Calculated properties

chalcopyrite MgSiP2 (I-42d), +1% uniaxial strain along [100] by rSCAN → E_onset (α = 10 μm⁻¹) 3.074 eV, optical reflectivity at a wavelength of 589 nm 27.40 %, real part of the complex refractive index at 589 nm 3.197, absorption index k at 589 nm 0.002, real part of the complex refractive index at 193 nm 1.814, absorption index k at 193 nm 2.512
ordered GaP₀.₇₅As₀.₂₅ (No. 121) by r2SCAN → E_onset (α = 10 μm⁻¹) 2.767 eV, optical reflectivity at a wavelength of 589 nm 32.53 %, real part of the complex refractive index at 589 nm 3.652, absorption index k at 589 nm 0.094, real part of the complex refractive index at 193 nm 1.519, absorption index k at 193 nm 2.929
BiNOZn (No. 129), at 12 GPa by PBEsol → E_onset (α = 10 μm⁻¹) 2.017 eV, optical reflectivity at a wavelength of 589 nm 43.05 %, real part of the complex refractive index at 589 nm 4.702, absorption index k at 589 nm 0.716, real part of the complex refractive index at 193 nm 1.919, absorption index k at 193 nm 1.727
BiCu₂Te₄Y (No. 10) by WC → E_onset (α = 10 μm⁻¹) 1.550 eV, optical reflectivity at a wavelength of 589 nm 54.27 %, real part of the complex refractive index at 589 nm 5.647, absorption index k at 589 nm 2.284, real part of the complex refractive index at 193 nm 1.240, absorption index k at 193 nm 1.993
LaN₂OTa (No. 69), Fmmm input geometry by HSEsol → E_onset (α = 10 μm⁻¹) 2.190 eV, optical reflectivity at a wavelength of 589 nm 29.59 %, real part of the complex refractive index at 589 nm 3.326, absorption index k at 589 nm 0.425, real part of the complex refractive index at 193 nm 2.053, absorption index k at 193 nm 1.373
ZnAl2S2TeSe (P1), on the lattice of ZnGa2S2TeSe by r2SCAN → E_onset (α = 10 μm⁻¹) 3.552 eV, optical reflectivity at a wavelength of 589 nm 19.75 %, real part of the complex refractive index at 589 nm 2.600, absorption index k at 589 nm 0.000, real part of the complex refractive index at 193 nm 2.358, absorption index k at 193 nm 2.054
Ba₂BiO₉Pb₂Sc (No. 65) by PBEsol → E_onset (α = 10 μm⁻¹) 2.286 eV, optical reflectivity at a wavelength of 589 nm 26.15 %, real part of the complex refractive index at 589 nm 3.053, absorption index k at 589 nm 0.331, real part of the complex refractive index at 193 nm 1.970, absorption index k at 193 nm 1.516
GeK₂PbSe₄Sn (No. 8) by HSE06 → E_onset (α = 10 μm⁻¹) 1.799 eV, optical reflectivity at a wavelength of 589 nm 30.94 %, real part of the complex refractive index at 589 nm 3.269, absorption index k at 589 nm 0.842, real part of the complex refractive index at 193 nm 1.133, absorption index k at 193 nm 1.820
Na₂Se₅ (No. 12) by MN15-L → E_onset (α = 10 μm⁻¹) 1.747 eV, optical reflectivity at a wavelength of 589 nm 39.05 %, real part of the complex refractive index at 589 nm 4.078, absorption index k at 589 nm 0.988, real part of the complex refractive index at 193 nm 1.484, absorption index k at 193 nm 1.398
Bi4Ti3O12 (I4/mmm) by PBEsol → E_onset (α = 10 μm⁻¹) 3.083 eV, optical reflectivity at a wavelength of 589 nm 26.51 %, real part of the complex refractive index at 589 nm 3.123, absorption index k at 589 nm 0.000, real part of the complex refractive index at 193 nm 2.080, absorption index k at 193 nm 2.271; vs measured: Bi4Ti3O12 (phase not stated): refractive index = 2.6725 (at 589 nm)
gamma-Ge3N4 (Fd-3m), -2.4% biaxial strain in the (110) plane by mBJ → E_onset (α = 10 μm⁻¹) 5.518 eV, optical reflectivity at a wavelength of 589 nm 15.40 %, real part of the complex refractive index at 589 nm 2.292, absorption index k at 589 nm 0.000, real part of the complex refractive index at 193 nm 2.945, absorption index k at 193 nm 0.453; vs measured: unstrained Ge3N4 (Fd-3m): refractive index = 2.4 (Brillouin scattering combined with laser ultrasonics)
orthorhombic Ba₂In₂O₅ by r²SCANh → E_onset (α = 10 μm⁻¹) 3.937 eV, optical reflectivity at a wavelength of 589 nm 11.77 %, real part of the complex refractive index at 589 nm 2.045, absorption index k at 589 nm 0.000, real part of the complex refractive index at 193 nm 2.140, absorption index k at 193 nm 0.448